Calculated properties

Co3Ag in #187 by PET-OMat-S (machine-learned potential) → average volume per atom 12.7 A^3/atom
ordered Mg0.4Zn0.6O in #160 by PBEsol+D3 → second-order elastic constant C13 95.31 GPa, second-order elastic constant C33 218.9 GPa, second-order elastic constant C44 31.08 GPa
TiO2 in #180 by GGA-PBE → average volume per atom 20.2 A^3/atom [experimental value: TiO2 (P42/mnm): volume 10.41 Å³/atom (diffraction)]
ordered BiOCl0.5Br0.5, isolated sheet by PBEsol+D3 → calculated E_gap 2.42 eV
NaNbO3 in R3m, +0.75% biaxial strain in the (0001) plane by GGA-PBE → average volume per atom 12.9 A^3/atom [experimental value: unstrained NaNbO3 (Pbcm): volume 11.88 Å³/atom (diffraction)]
ordered Ti0.5Zr0.5S2 in #156, under uniaxial strain of +0.75% in the [11-20] direction by PBE+D3(BJ) (remark: without LO-TO splitting) → highest phonon wavenumber at q = 0 (without LO–TO splitting) 363 cm^-1
ordered Ba2Mg0.5Cd0.5Sn in #166 by SevenNet-0 (machine-learned potential) → second-order elastic constant C44 6.10 GPa
Ge2N2O in #36, under uniaxial strain of +2.4% in the [001] direction, other dimensions fixed by GGA-PBE → average nearest-neighbour interatomic distance 1.812 Å, shortest center-to-vertex distance in the Ge coordination polyhedron 1.782 Å, maximum first-shell bond length around germanium 1.858 Å